Formula & Symmetry & System & Functional & Remark & Result & expt. \\
\hline
ordered Ga$_{0.4}$Al$_{0.5}$In$_{0.1}$P$_{0.4}$Sb$_{0.6}$ & Cm, #8 & - & GGA-PBEsol & - & energy of mixing from Ga2Al3P2Sb3 and Ga2In3P2Sb3 in the R3m structure 5.928 meV/atom & - \\
ordered Sn$_{0.3}$Ge$_{0.1}$Si$_{0.6}$ & Cm, #8 & neutral vacant Si site (Va$_{\mathrm{Si}}$) (site 2 of 6), 30-atom cell & r²SCAN & doubtful: a label or description may not fit the structure that was computed & mean outward shift of the defect site's first shell of neighbours -0.585 Å; largest shift of a host atom 2.157 Å & - \\
BaCaCdAsBi & Cmc2$_1$, #36 & (1 0 0) slab, 6.8 Å film & SG4 & - & electron affinity 3.30 eV & - \\
AgNi$_2$Zr$_2$ & P4/mbm, #127 & - & r2SCAN+rVV10 & - & formation energy -0.36 eV/atom & - \\
zinc-blende InAs & F-43m & Nb substituting for In, 25% Nb & r²SCAN & - & lattice constant a 6.077 Å; mean distance from the doped site to its 4 nearest neighbours 2.573 Å; change in volume per atom -1.523 % & - \\
Al$_2$Zn$_4$Ca & I4/mmm, #139 & neutral vacant Ca site (Va$_{\mathrm{Ca}}$), 28-atom cell, from the pure elements & SevenNet-0 (machine-learned potential) & - & formation energy 1.79 eV & - \\
cubic copper chromite & - & neutral H interstitial (H$_{\mathrm{i}}$), 28-atom cell & r2SCAN+rVV10 & - & density of states within about 0.4 eV of the Fermi level 0.391 states/eV per atom; spin polarisation near the Fermi level 99.39 %; net spin moment of the cell 21 μB; largest spin moment on one atom 2.483 μB & - \\
In$_3$Te$_4$ & R-3m, #166 & Bi substituting for In (Bi$_{\mathrm{In}}$) (site 1 of 2), 1 in 12 & HSE06+D3(BJ) & - & density of states within about 0.4 eV of the Fermi level 0.247 states/eV per atom & - \\
Li2UMo2O10 & P-1 & F substituting for O (site 4 of 5), 5% F & PBEsol+U & - & calculated widest gap near the Fermi level 0.783 eV; calculated gap between filled and empty levels 0.622 eV & - \\
barium indate (Ba$_2$In$_2$O$_5$) & C2/m, #12 & - & HSE & - & calculated band gap 3.18 eV & Ba2In2O5 (Ima2): optical gap = 2.94 eV (at an unstated temperature, by diffuse reflectance spectroscopy, on a polycrystal) \\
Nb8CuNi3Al12 & R-3m & - & PET-OMat-S (machine-learned potential) & - & formation energy -0.48 eV/atom & - \\
InPdPtY & P-3m1, #164 & neutral antisite Y on the In sublattice (Y$_{\mathrm{In}}$) (next to 6 Pd), 32-atom cell & HISS & - & density of states within about 0.4 eV of the Fermi level 0.425 states/eV per atom & - \\
TaMo2S6 & Cm & sheet, 1 layer & rVV10 & - & formation energy -0.93 eV/atom & - \\
RuCaO$_4$ & I4$_1$, #80 & - & r²SCAN & - & lattice constant a 5.196 Å; lattice constant c 11.45 Å & - \\
InTi$_3$N & Pm-3m, #221 & Bi substituting for In (Bi$_{\mathrm{In}}$), 1 in 8 & r²SCAN & doubtful: the cells may be in different spin or electronic states, so their differences needn't come from the stated change & substitution energy 0.87 eV & - \\
VMn2Ga & Fm-3m & (110) surface, 4.1 Å film & PBEsol+DMFT & - & largest lasting moment of a d shell in the paramagnet 3.400 μB; largest instantaneous moment of a d shell 3.580 μB & - \\
Al$_3$NbTi$_2$ & Cmmm, #65 & - & GGA-PBEsol & - & volume 15.9 Å³/atom & - \\
Zn$_2$SrGe$_2$ & P4/nmm, #129 & (1 0 0) slab, 8.7 Å film & MS-B86bl & - & density of states within about 0.2 eV of the Fermi level 0.315 states/eV per atom & - \\
MoNb$_5$ & P4/mmm, #123 & (1 1 0) slab, 4.6 Å film & HSE & - & calculated band gap 0.00 eV & - \\
AgPt$_2$S$_3$ & P-3m1, #164 & - & B1WC & - & volume 18.1 Å³/atom & - \\
ZrSc$_5$N$_6$ & C2/m, #12 & (0 1 0) slab, 9.5 Å film & DFT-LDA & - & calculated band gap 0.00 eV & - \\
Ga$_2$Pt$_9$Y & P4/mmm, #123 & neutral vacant Pt site (Va$_{\mathrm{Pt}}$) (site 4 of 4), 24-atom cell, from the pure elements & PET-OMAD-S (machine-learned potential) & - & formation energy 1.29 eV & - \\
Au$_6$NiMg & P4/mmm, #123 & Ag substituting for Ni (Ag$_{\mathrm{Ni}}$), 1 in 4 & GGA-PBEsol & - & density of states within about 0.4 eV of the Fermi level 0.439 states/eV per atom & - \\
SrN6 & Fddd & (010) surface, 5.7 Å film & r²SCAN & - & electron affinity 1.66 eV & - \\